With PBEsol, we obtain for VMoN2 in P-6m2 (+2% biaxial strain in the (0001) plane) a volume of 9.4 Å3/atom.

Calculations on VWSSe3 in P3m1 with rev-vdW-DF2 yield a volume of 19.6 Å3/atom.

With PBE+D3, we obtain for GeO$_4$Zn$_3$ in #8 (pressure: 6 GPa) a volume of 12.2 Å3/atom.

With PBE, we obtain for GaTa in #65 (uniaxially strained by -1.5% along [010]) a volume of 16.7 Å3/atom.

Calculations on kesterite-type Cu$_2$S$_4$SnZn (uniaxially strained by -1% along [001]) with PBEsol yield a volume of 19.4 Å3/atom. Measurements on unstrained Cu2S4SnZn (I-4) find a volume of 20.02 Å³/atom (293 K, diffraction).

Calculations on Cu$_2$O$_4$SiZn in #164 with PBE yield a volume of 11.2 Å3/atom.

With PBE+U, we obtain for Mn$_2$O$_{11}$Sb$_2$Ti$_2$ in #12 a volume of 12.1 Å3/atom.

Calculations on CeIn$_2$O$_6$Pb in #155 with SevenNet-0 (machine-learned potential) yield a volume of 14.4 Å3/atom.

With Stillinger-Weber (force field), we obtain for 15R-SZn a volume of 19.7 Å3/atom. When SZn (R3m) is measured, the volume is 19.85 Å³/atom (15-layer polytype, diffraction).

With PBEsol, we obtain for K2NiF4-type K2CoF4 in I4/mmm a volume of 15.1 Å3/atom.

With PET-OMat-S (machine-learned potential), we obtain for Mo$_2$O$_9$W in #164 (pressure: 7.5 GPa) a volume of 13.6 Å3/atom.

Calculations on beta-Si3N4 in P63/m with PBEsol yield a volume of 10.5 Å3/atom. As measured, it has a volume of 10.42 Å³/atom (diffraction).

Calculations on Ge9SnSi2 in Cm (+1.5% uniaxial strain along [010]) with GFN1-xTB (tight binding) yield a volume of 24.6 Å3/atom.

Calculations on HfTiZr2O8 in I-42m with PET-OMat-S (machine-learned potential) yield a volume of 11.2 Å3/atom.

Calculations on Ta2O5 in Pmm2 (+1.6% uniaxial strain along [010]) with PBE yield a volume of 12.9 Å3/atom. Measurements on unstrained Ta2O5 (Pmmm) find a volume of 12.73 Å³/atom (diffraction).

With PBE, we obtain for BaCu2SnSe4 in Ama2 a volume of 27.5 Å3/atom. When BaCu2SnSe4 (Ama2) is measured, the volume is 26.37 Å³/atom (298 K, diffraction).

With PBE, we obtain for CdFeSm$_4$ in #216 a volume of 26.7 Å3/atom.

With PET-MAD-S 1.6 (machine-learned potential), we obtain for Ti8CN3 in C222 a volume of 12.8 Å3/atom.

With SevenNet-l3i5 (machine-learned potential), we obtain for LaNaO$_2$ in #166 a volume of 16.6 Å3/atom.

With PBE, we obtain for BaPPt in #198 a volume of 24.4 Å3/atom.

With PBEsol, we obtain for Cd3ZnS4 in Pm (-0.5% biaxial strain in the (001) plane) a volume of 23.2 Å3/atom.

With r2SCAN, we obtain for Ce$_3$O$_8$Zr in #12 (pressure: 5 GPa) a volume of 12.5 Å3/atom.

Calculations on wurtzite ZnO in P63mc with r2SCAN+rVV10 yield a volume of 11.7 Å3/atom. In experiments on ZnO (P63mc), the volume is 11.80 Å³/atom (diffraction).

Calculations on Ca$_2$Ni$_3$O$_6$Sr in #65 with PBE yield a volume of 12.1 Å3/atom.

Calculations on Na3BrI2 in P-3m1 (+1% biaxial strain in the (0001) plane) with PBEsol yield a volume of 30.8 Å3/atom.

With rev-vdW-DF2, we obtain for WReSe4 in P-6m2 a volume of 20.4 Å3/atom.

Calculations on ordered Hg$_{0.25}$Zn$_{0.75}$S in #115 (under biaxial strain of +1.2% in the (001) plane) with Stillinger-Weber (force field) yield a volume of 21.2 Å3/atom.

With PBE, we obtain for MgCd3S3Se in Pm a volume of 26.3 Å3/atom.

Calculations on HgSeSnTe in #25 (uniaxially strained by +4.5% along [010]) with rSCAN yield a volume of 29.5 Å3/atom.

Calculations on CGe$_2$Si$_3$ in #8 (under biaxial strain of -1% in the (010) plane) with PBEsol yield a volume of 16.9 Å3/atom.

Calculations on HLi in #225 with MACE-MPA-0+D3(BJ) (machine-learned potential) yield a volume of 7.4 Å3/atom. In the lab, it shows a volume of 8.45 Å³/atom (diffraction).

With PBEsol, we obtain for WC-type NbN in P-6m2 (at 12 GPa) a volume of 10.3 Å3/atom. Measurements on NbN (P-6m2) at ambient pressure find a volume of 10.44 Å³/atom (diffraction).